Computed values

B4PBiSb2 (R3m)
functional: r²SCAN0
V/N: 16.7 Å³/atom

ZrTi2Te6 (P-31m)
functional: rVV10
V/N: 29.2 Å³/atom

CaSnTe2 (P4/mmm), -4.5% isotropic strain within the (001) plane
functional: DFT-PBEsol
V/N: 28.7 Å³/atom

W3Mo (Fm-3m)
functional: EAM (force field)
V/N: 15.9 Å³/atom

AgTlI2 (I4/mcm)
functional: optPBE-vdW
V/N: 35.6 Å³/atom
experiment: volume 33.30 Å³/atom (diffraction)

AlGeTe (R-3m)
functional: rev-vdW-DF2
V/N: 28.4 Å³/atom

TiPt8 (I4/mmm)
functional: DFT-HSE06
V/N: 15.0 Å³/atom
experiment: volume 14.96 Å³/atom (diffraction)

Hf2ZrN (Cmmm), +2.4% uniaxial strain along [010]
functional: DFT-r2SCAN
V/N: 17.9 Å³/atom